Simulation summary

With r2SCAN meta-GGA, we obtain for SnGaAgF₇ in No. 74 an energy of formation of -2.32 eV per atom.
Calculations on PbZrO3 in R3c with r2SCAN meta-GGA yield a shear modulus of 55 GPa and a Young's modulus of 136 GPa.
With RPBE, we obtain for Co4Ge3Si in R3 (slab: large) an adsorption energy of Cl by RPBE of -0.50 eV, an adsorption energy of OH by RPBE of -0.31 eV and an adsorption energy of Cl less that of OH by RPBE of -0.19 eV.
With r2SCAN meta-GGA, we obtain for Ti2W in P-3m1 a volume of 16.3 Å³ per atom.
With HSE06 hybrid DFT, we obtain for scandium chromite in No. 148 a volume of 10.6 Å³ per atom.
Calculations on Cd₂Pd₅Th in No. 139 with r2SCAN meta-GGA yield a density of 11.57 g/cm³, an energy above competing phases of 18 meV/atom, a cohesive energy of 4.26 eV/atom and a states at Fermi level of 0.32 per eV per atom.
With r2SCAN meta-GGA, we obtain for CuAgO₂ in No. 12 a density of 6.79 g/cm³, an energy above competing phases of 34 meV/atom, a cohesive energy of 3.59 eV/atom and a states at Fermi level of 0.19 per eV per atom.
Calculations on Al₃Fe₃Si₂(013) in No. 52 with r2SCAN meta-GGA yield an adsorption energy of whole NH3 in r2SCAN of -1.06 eV.
With r2SCAN meta-GGA, we obtain for Zn₂PtTa₅(100) in No. 115 a surface energy of 2.25 J/m².
Calculations on Ag₂Rb₄H₃I₄F₅(02-3) in No. 1 with r2SCAN+rVV10 yield a surface energy of 0.24 J/m².
With r2SCAN0, we obtain for Sc₅CdLu₅SiO₁₈ in No. 1 a net moment of 0.00 μB per atom.
With r2SCAN+U, we obtain for Ruddlesden-Popper Fe₂Sr₃O₆ a net moment of 0.00 μB per atom.
In the lab, Gd2Zr2O7 (Fd-3m) shows a bulk modulus of 154 GPa (powder, high-pressure X-ray diffraction). Calculations on gadolinium zirconate in No. 40 with r2SCAN meta-GGA yield a bulk modulus of 162 GPa.
Calculations on AlBa₂PS₂ in No. 62 with HSE06 hybrid DFT yield a net moment of 0.00 μB per atom.
With HSE06 hybrid DFT, we obtain for Zn₂Ag₃KCl₈ in No. 215 a computed band gap of 3.65 eV.
With r2SCAN+rVV10, we obtain for BAsO₃(10-10) in No. 147 an ionization potential of 6.86 eV.
Calculations on Ba3Te2O7 in C2/c with PBE0 yield a net moment of 0.00 μB per atom.
Calculations on Zr2PTe2 in P-3m1 with r2SCAN+rVV10 yield a density of 6.09 g/cm³, a cohesive energy of 5.39 eV/atom and a states at Fermi level of 0.326 per eV per atom.
With rev-vdW-DF2, we obtain for ditin trioxide in No. 148 a density of 5.46 g/cm³ and an energy above competing phases of 43 meV/atom.
Calculations on AlScMgSe₄ in No. 91 with HSE06 hybrid DFT yield a computed band gap of 1.48 eV.
Calculations on AuBaK₂BO₃ in No. 194 with r2SCAN meta-GGA yield a net moment of 0.00 μB per atom.
Calculations on TiMg₁₁GdSi₁₁O₃₆ in No. 6 with r2SCAN meta-GGA yield a computed band gap of 1.43 eV.
Calculations on Zr2TiC3 in C2/m with r2SCAN meta-GGA yield an energy of formation of -0.93 eV per atom.
With r2SCAN+D4, we obtain for TaSe in R-3m a volume of 21.3 Å³ per atom.